## LaYO$_{3}$ (lanthanum yttrium oxide) (#156), -0.5% (10$\bar{1}$0) biaxial strain
PBEsol results
volume: 14.6 Å3/atom

## CsCl-type FeCo, ε_[111] = +3%, uniaxial
PBEsol results
magnetic moment: 2.24 μB per atom
measured: unstrained FeCo (Pm-3m): saturation moment per atom 2.4 μB (nearly complete atomic order)

## TiMn2 (P63/mmc)
PBEsol results
volume: 12.2 Å3/atom
measured: volume 13.27 Å³/atom (diffraction)

## In4Ga2P3As3 (Cm), -3% biaxial strain in the (001) plane
PBE results
calculated band gap: 0.41 eV

## TiGe (#216)
SevenNet-0 (machine-learned potential) results
remark: without LO-TO splitting
highest phonon wavenumber at q = 0 (without LO–TO splitting): 260 cm^-1

## cubic lead titanate (#221)
HSE06 results
calculated E$_{g}$ (direct): 2.782 eV

## VZnSrF$_{7}$ (#5)
PBE+U results
a-axis lattice constant: 11.05 Å
lattice parameter b: 10.27 Å
unit-cell edge length c: 5.495 Å
lattice parameter β (conventional cell): 119.6 degrees

## K2SrNiN6O12 (Fm-3), at 3 GPa
BLYP results
largest single-site spin moment (m$_{max}$): 1.356 μB

## ordered Mo$_{0.5}$W$_{0.5}$O$_{3}$ (#99)
PET-OMAD-S (machine-learned potential) results
volume: 13.9 Å3/atom

## omega-tungsten diboride
PBEsol results
formation enthalpy: -0.38 eV atom⁻¹

## GaZrTaO6 (P42nm), at 7.5 GPa
GLLB-SC results
hole effective mass (harmonic mean over directions): 1.976 m₀

## TaNbCSi (#160), under 2.5 GPa
r2SCAN results
volume: 14.0 Å3/atom

## Nd2CuS4 (No. 139)
SevenNet-0 (machine-learned potential) results
formation enthalpy: -1.42 eV atom⁻¹

## Y4As2S3 (P-6m2)
MACE-MPA-0+D3(BJ) (machine-learned potential) results
remark: without LO-TO splitting
highest phonon wavenumber at q = 0 (without LO–TO splitting): 356 cm^-1

## KLaTiNbO6 (F-43m), at 2.5 GPa
PBE results
density of electronic states g(E) within roughly 0.2 eV on either side of the Fermi level: 0.211 states/eV per atom

## GaAs (gallium arsenide), +3% biaxial (001) strain at constant perpendicular cell length
optB88-vdW results
remark: without LO-TO splitting
highest phonon wavenumber at q = 0 (without LO–TO splitting): 236 cm^-1
measured: unstrained GaAs (F-43m): highest zone-centre phonon 267.5 cm⁻¹ (zone-centre TO phonon)